DFT results

compound & space group & theory & result & measured \\
\hline
CaMn$_{3}$(P$_{2}$O$_{7}$)$_{2}$ & P2$_{1}$/c & r2SCAN+U & m$_{e}$* at 10° from the (100) plane normal 0.49 mₑ; electron effective mass m$_{e}$* at 10° from c 0.52 mₑ; electron effective mass m$_{e}$* along the b direction 0.54 mₑ & - \\
KLi2SbI6 & R-3 & r2SCAN+rVV10 & m$_{n}$* parallel to the (001) plane 4.0 mₑ; electron effective mass along the c axis 4.3 mₑ & - \\
RbEuPO4 & Pnma & r²SCAN & electron effective mass m$_{e}$* along the b direction 0.43 mₑ; electron effective mass along the c axis 0.48 mₑ; electron effective mass along the a axis 0.53 mₑ & - \\
Zn$_{2}$InGaO$_{5}$ & P6$_{3}$/mmc & r²SCAN & m$_{n}$* parallel to the (001) plane 0.24 mₑ; electron effective mass along the c axis 0.23 mₑ & electron mass 0.2 m_e (Seebeck coefficient against carrier density) \\